Formula, Symmetry, System, observed, Functional, Remark, Volume [Å³ per atom]
monoclinic C₇H₄F₂Se, P2₁/m, external pressure of 1 GPa, -, r2SCAN+D3(BJ), doubtful: the cell isn't fully relaxed, 12.4
tetragonal Ca₆SnSiO₂, P4/mmm, ε_biax = -1.2% in the (110) plane, -, DFT-r2SCAN, -, 21.3
MgPd4Zn3, P4/mmm, -, -, DFT-HSE06, -, 14.5
tetragonal AsSO, I4/mmm, -, -, SevenNet-0 (machine-learned potential), -, 15.5
Zr2NbSnS8, P2/m, -, -, r2SCAN+D3(BJ), -, 22.0
chalcopyrite cadmium silicon diarsenide, I4̄2d, -, -, DFT-HSE06, -, 23.9
trigonal MnCo₃Ga₂, P3̄m1, +1.2% strain applied along the [11̄00] axis, -, DFT-PBEsol, -, 11.3
triclinic WMo₂, P1̄, external pressure of 10 GPa, -, DFT-r2SCAN, -, 15.3
orthorhombic BaNiGa₂, Cmcm, -, -, DFT-HSE06, -, 22.1
orthorhombic SnSSe, Cmc2₁, -, -, MACE-MPA-0+D3(BJ) (machine-learned potential), -, 23.9
triclinic AsI₂, P1̄, -, -, PET-OMAD-S+D3(BJ) (machine-learned potential), -, 31.9
monoclinic C₂₈H₂₀N₂O₂S₂, P2₁/c, -, "volume 10.08 Å³/atom (123 K, diffraction)", r2SCAN+D3(BJ), -, 9.8